DFT-r2SCAN gives rhombohedral Al1 N5 Sc2 Y2 (R3m, no. 160) (-1% uniaxial strain parallel to [1-100]) a volume of 12.0 Å³ per atom. N12 gives tetragonal Al1 I4 Na1 (I-4, no. 82) a volume of 56.5 Å³ per atom. Experimentally, Al1 I4 Na1 (Pnma) has a volume of 41.29 Å³/atom (diffraction). MS2 gives rhombohedral Lu2 N1 O1 (R-3m, no. 166) a volume of 12.9 Å³ per atom. PET-OMat-S (machine-learned potential) predicts that rhombohedral Bi1 Br1 Ca2 (R-3m, no. 166) (-1% uniaxial strain parallel to [0001]) has a volume of 33.6 Å³ per atom.